G0W0 from r2SCAN gives ZrZnCl₆ [P3̄1c, no. 163] a theoretical G0W0 band gap used for the impact ionization rates of 5.79 eV, an onset of fast hole impact ionization (II) in one-shot GW of 13.6 eV and a one-shot GW lifetime of electrons 15 eV above the bottom of the conduction band of 1.33 fs.
In experiments on MoSe2 (R3m), the optical gap is 1.54 eV (nanostructure, 1 layer, photoluminescence). G0W0 from r2SCAN gives molybdenum diselenide [R3m, no. 160] a theoretical G0W0 band gap used for the impact ionization rates of 1.04 eV, an onset of fast hole impact ionization (II) in one-shot GW of 4.0 eV and a one-shot GW lifetime of electrons 15 eV above the bottom of the conduction band of 0.53 fs.
G0W0 from r2SCAN gives TiSiO4 [I41/amd] a theoretical G0W0 band gap used for the impact ionization rates of 4.75 eV, an onset of fast hole impact ionization (II) in one-shot GW of 6.8 eV and a one-shot GW lifetime of electrons 15 eV above the bottom of the conduction band of 0.97 fs.